Simulation summary

Compound  Symmetry  System  expt.  Functional  Remark  Result
orthorhombic Al<sub>2</sub>AsB<sub>2</sub>N<sub>3</sub>  Pmm2, no. 25  -  -  GGA-PBEsol  without LO-TO splitting  highest-frequency Γ mode without LO–TO splitting 892 cm^-1
cubic AlO<sub>6</sub>Sr<sub>2</sub>V  Fm-3m, no. 225  -  -  GGA-PBEsol  -  calculated minimum vertical band gap 1.368 eV
Ta4ZrTi3Si4  C2/m  -  -  HSE  -  formation energy from the elements -0.6 eV/atom
cubic Ge<sub>3</sub>Y  Pm-3m, no. 221  -  -  HSE  -  cell volume per atom 20 Å^3/atom
triclinic Cl<sub>2</sub>I<sub>4</sub>SnZr  P-1, no. 2  -  -  DFT-LDA  doubtful: it includes the strain energy of another functional's geometry  energy of mixing ΔE<sub>mix</sub> (reference states: SnZrCl<sub>6</sub> and SnZrI<sub>6</sub>, both in space group R-3) 22.45 meV atom⁻¹
orthorhombic CoCuNi  Imm2, no. 44  -  -  GAM  -  near-Fermi-level density of states (DOS, window half-width ≈ 0.2 eV) 1.198 states/eV per atom; average Fermi velocity 2.295 10⁵ m/s; spin polarisation of the electronic states near the Fermi level -76.49 %; largest on-site spin moment 1.879 μ_B
orthorhombic AsGa<sub>2</sub>Sb  Pmm2, no. 25  -  GaAs0.5Sb0.5 (alloy, F-43m): band gap = 0.81 eV  HSE  -  calculated minimum vertical band gap 0.540 eV
Ru4NiPd3P4  P-43m  -  -  GGA-PBEsol  -  shear modulus (VRH average) 92.21 GPa; polycrystalline Young's modulus (Hill) 244.9 GPa; highest Γ-point phonon frequency of the simulation cell 425.5 cm^-1; energy of mixing ΔE<sub>mix</sub> (reference states: RuPdP and RuNiP, both in space group F-43m) 11.57 meV atom⁻¹; Poisson's ratio from the Hill-averaged bulk and shear moduli 0.328; longitudinal acoustic velocity (polycrystalline average) 6.285 km s⁻¹
rock salt calcium oxide  -  (111)-plane biaxial strain: +0.8%  unstrained CaO (Fm-3m): band gap = 7.0 eV  GGA-PBEsol  -  calculated band-gap energy 3.5 eV
cubic AlInSc<sub>2</sub>  Fm-3m, no. 225  -  -  MS2  -  cell volume per atom 21 Å^3/atom
trigonal MoS<sub>3</sub>TeW  P3m1, no. 156  -  -  HSE06+D3(BJ)  -  cell volume per atom 18 Å^3/atom
Ta3Al5  Pmmm  -  -  TPSS  -  near-Fermi-level density of states (DOS, window half-width ≈ 0.2 eV) 0.490 states/eV per atom
tetragonal NdPdGa<sub>6</sub>  P4/mmm, #123  -  -  GGA-PBEsol  -  cell volume per atom 18 Å^3/atom
tetragonal NbPd<sub>2</sub>  I4/mmm, no. 139  -  -  r²SCAN+SOC  -  calculated band-gap energy 0.0 eV
orthorhombic BiCsNa<sub>2</sub>  Pmmn, no. 59  -  -  TPSS  doubtful: it includes the strain energy of another functional's geometry  formation energy from the elements -0.4 eV/atom
orthorhombic BeTa  Cmcm, no. 63  -  -  HSE  doubtful: it includes the strain energy of another functional's geometry  formation energy from the elements -0.2 eV/atom
LaNiO3  Imma  -  LaNiO3 (R-3c): volume = 11.25 Å³/atom (diffraction)  HSE12s  -  cell volume per atom 11 Å^3/atom
orthorhombic AlMo<sub>2</sub>Ru  Immm, no. 71  -  -  GGA-PBEsol  -  lowest Γ-point phonon frequency excluding acoustic modes (imaginary reported as negative) 130.6 cm^-1; total EPC strength λ 0.380; average distance an electron travels between collisions at 300 K 9.861 nm
tetragonal AgCuGeS<sub>4</sub>Zn  I-4, no. 82  -  -  GGA-PBEsol  -  elastic stiffness coefficient c<sub>13</sub> 67.08 GPa; elastic stiffness coefficient c<sub>33</sub> 102.8 GPa; elastic stiffness coefficient c<sub>44</sub> 38.24 GPa; Poisson's ratio from the Hill-averaged bulk and shear moduli 0.342; longitudinal acoustic velocity (polycrystalline average) 4.960 km s⁻¹; aggregate shear-wave velocity V<sub>S</sub> 2.430 km s⁻¹
rhombohedral Mo<sub>4</sub>Nb<sub>2</sub>TaTi  R-3m, no. 166  -  -  GGA-PBEsol  -  calculated band-gap energy 0.0 eV
triclinic Br<sub>3</sub>H<sub>2</sub>I<sub>2</sub>In  P1, no. 1  -  -  PBEsol+D3(BJ)  -  cell volume per atom 27 Å^3/atom
rhombohedral AtBa<sub>2</sub>O<sub>6</sub>Rb  R-3, no. 148  -  -  BEEF-vdW  -  cell volume per atom 19 Å^3/atom
rock salt indium nitride  -  [111] axis strained uniaxially by -1%  unstrained InN (P63mc): density = 6.88 g/cm³  HSE  -  a-axis length 4.630 Å; density 8.623 g/cm³; average nearest-neighbor distance ⟨d<sub>NN</sub>⟩ 2.315 Å; shortest N–X distance (X in the first shell) 2.315 Å; largest N–ligand distance in the first coordination shell 2.315 Å; average transverse strain 0.214 %
IrSnSe4  C2/m  -  -  r²SCAN  -  near-Fermi-level density of states (DOS, window half-width ≈ 0.2 eV) 0.621 states/eV per atom
monoclinic PbSiSn<sub>2</sub>  C2, no. 5  -  -  DFT-LDA  -  lowest Γ-point phonon frequency excluding acoustic modes (imaginary reported as negative) 38.63 cm^-1
rhombohedral AuMgSr<sub>2</sub>  R3m, no. 160  -  -  MS-B86bl  -  cell volume per atom 39 Å^3/atom
CuGaS2  P-4m2  on the lattice of CuGaSe2  unstrained CuGaS2 (chalcopyrite, I-42d): band gap = 2.4 eV (300 K)  r²SCAN  -  calculated band-gap energy 0.2 eV
tetragonal NaSbTe<sub>2</sub>  P4mm, no. 99  -  -  r²SCAN  -  cell volume per atom 32 Å^3/atom
cubic InLuMgSc  F-43m, no. 216  -  -  SG4  -  bulk modulus B 62 GPa
orthorhombic BaSi2  Pnma  -1.6% biaxial strain in the (010) plane  unstrained BaSi2 (Pnma): volume = 29.03 Å³/atom (diffraction)  GGA-PBEsol  -  cell volume per atom 27 Å^3/atom
cubic Ba<sub>4</sub>Cu  Pm-3m, no. 221  with the lattice vectors of Ba<sub>4</sub>Pt  -  SG4  -  lowest Γ-point phonon frequency excluding acoustic modes (imaginary reported as negative) 36.45 cm^-1
orthorhombic B<sub>4</sub>Zr<sub>3</sub>  Immm, no. 71  -  -  r²SCAN  -  density 6.195 g/cm³; average nearest-neighbor distance ⟨d<sub>NN</sub>⟩ 2.149 Å; a-axis length 3.212 Å; lattice parameter b 3.553 Å; c-axis lattice parameter 14.89 Å; average first-shell bond length around the Zr site 2.576 Å